Calculated properties

alpha-vanadium(V) oxide (Pmmn), cell and ions relaxed in r2SCAN+rVV10 | r2SCAN0 | theoretical least direct gap 4.65 eV; vs experimental value: smallest direct gap = 2.3 eV (powder, diffuse reflectance)
vacancy-ordered double perovskite Rb2SnBr6 (Fm-3m) | HSEsol | theoretical least direct gap 2.37 eV
monoclinic aluminium iodide (P21/c) | r2SCANh | theoretical least direct gap 4.28 eV
hexagonal terbium indate (P63cm) | optB88-vdW (remark: 4f levels left out) | theoretical least direct gap 2.19 eV
LuN (Fm-3m), on the r2SCAN structure | PBE0 | theoretical least direct gap 2.22 eV; vs experimental value: smallest direct gap = 1.6 eV (optical interband edge)
monoclinic Li2SO4·H2O (P21), based on the r2SCAN crystal structure | TASK | theoretical least direct gap 8.84 eV
rocksalt manganese(II) oxide, geometry optimized at the r²SCAN+U level | LC-ωPBE | theoretical least direct gap 9.01 eV
cubic cesium silver antimony chloride | r2SCAN0 | theoretical least direct gap 4.18 eV
orthorhombic Sn2ZnNa2S6 (Fdd2), cell and ions relaxed in r2SCAN+rVV10 | QSGW | theoretical least direct gap 4.01 eV; vs experimental value: band gap = 2.71 eV (orthorhombic)
inyoite (CaB3O3(OH)5·4H2O) | vdW-DF3-opt2 (remark: it relaxed far from the starting structure) | theoretical least direct gap 5.08 eV
wolframite indium niobate | r2SCAN+rVV10 | theoretical least direct gap 3.90 eV
tetragonal barium manganese arsenide (I4/mmm), based on the r2SCAN crystal structure | G0W0@r2SCAN | theoretical least direct gap 0.92 eV
lillianite (Bi2Pb3S6) | HSEsol | theoretical least direct gap 1.04 eV
B1 potassium fluoride, based on the r2SCAN crystal structure | G0W0@HSE06 | theoretical least direct gap 11.25 eV; vs experimental value: band gap = 10.9 eV
alpha-iron tetraphosphide | PBE+U | theoretical least direct gap 1.32 eV; vs experimental value: band gap = 0.32 eV (monoclinic, 300 K, thermal gap, twice the resistivity activation energy, resistivity vs temperature)
hawleyite (cadmium sulphide) | HSE06+D3 | theoretical least direct gap 2.20 eV; vs experimental value: band gap = 2.53 eV (zincblende, 300 K, direct)